Computed values

ZnSc2S4 (Fd-3m), on the r2SCAN structure; G0W0 from PBE; calculated electronic band gap: 1.89 eV [expt.: band gap 2.07 eV (powder, diffuse reflectance)]
siderite (iron carbonate) (R-3c, rhombohedral); r2SCAN+rVV10; cell volume per atom: 9.5 Å³ per atom [expt.: volume 9.75 Å³/atom (diffraction)]
MgZn2-type Os2Sc, r²SCAN-relaxed geometry; RPA; cohesion energy: 7.43 eV atom⁻¹
strontium hexaferrite (P63/mmc, hexagonal); r2SCAN0; μ_spin(Fe): 4.08 Bohr magnetons; μ_spin(O): 0.38 Bohr magnetons
Rh2S3 (Pbcn); r2SCANh; cell volume per atom: 15.6 Å³ per atom [expt.: volume 15.54 Å³/atom (diffraction)]
hexagonal P4O10 (R3c); optB86b-vdW; cell volume per atom: 14.1 Å³ per atom [expt.: volume 14.48 Å³/atom (diffraction)]
TbRbSe2 (R-3m, rhombohedral); PBE; lattice parameter a: 4.259 angstrom; c lattice constant: 23.992 angstrom [expt.: a = 4.22, c = 23.631 Å (153 K, diffraction)]
lead chlorophosphate (P63/m, hexagonal), lattice parameters and atomic positions from r2SCAN+rVV10; r²SCAN (remark: of the electrons alone, at long wavelengths); refractive index n: 2.04; optical anisotropy Δn: 0.00206 [expt.: refractive index 2.058 (pyromorphite, at 589 nm), size of the birefringence 0.011 (pyromorphite, at 589 nm)]
chalcanthite (CuSO4·5H2O); r2SCAN+rVV10; cell volume per atom: 8.3 Å³ per atom [expt.: volume 8.55 Å³/atom (295 K, diffraction)]
tetragonal sodium thioantimonate; HSE06, corrected for spin-orbit coupling; calculated electronic band gap: 3.16 eV
tantalum (Im-3m, cubic); PBE+D3; single-crystal elastic constant C33: 284 GPa; single-crystal elastic constant C44: 82.2 GPa; single-crystal elastic constant C66: 82.2 GPa [expt.: C44 82.6 GPa (cubic, single crystal, 298 K)]
GaYBa2Te5 (Cmc21, orthorhombic), lattice parameters and atomic positions from r2SCAN+rVV10; LC-ωPBE; calculated electronic band gap: 5.22 eV [expt.: band gap 1.08 eV (powder, diffuse reflectance)]
KBO2 (R-3c), on the r2SCAN structure; diffusion Monte Carlo; cohesion energy: 5.65 eV atom⁻¹
CoSb2O6 (P42/mnm); r2SCAN+rVV10; μ_spin(Co): 2.56 Bohr magnetons [expt.: ordered moment 3.3 μB (powder, for Co, neutron diffraction)]
diaspore (AlO(OH)) (Pnma); r2SCANh; cell volume per atom: 7.3 Å³ per atom [expt.: volume 7.38 Å³/atom (diffraction)]
MnP-type cobalt monophosphide; r²SCAN; effective isotropic shear modulus μ: 118 GPa; Young's modulus of a randomly oriented polycrystal: 296 GPa; orientation-averaged Poisson's ratio: 0.253; single-crystal elastic constant C11: 382 GPa; single-crystal elastic constant C12: 125 GPa; single-crystal elastic constant C13: 115 GPa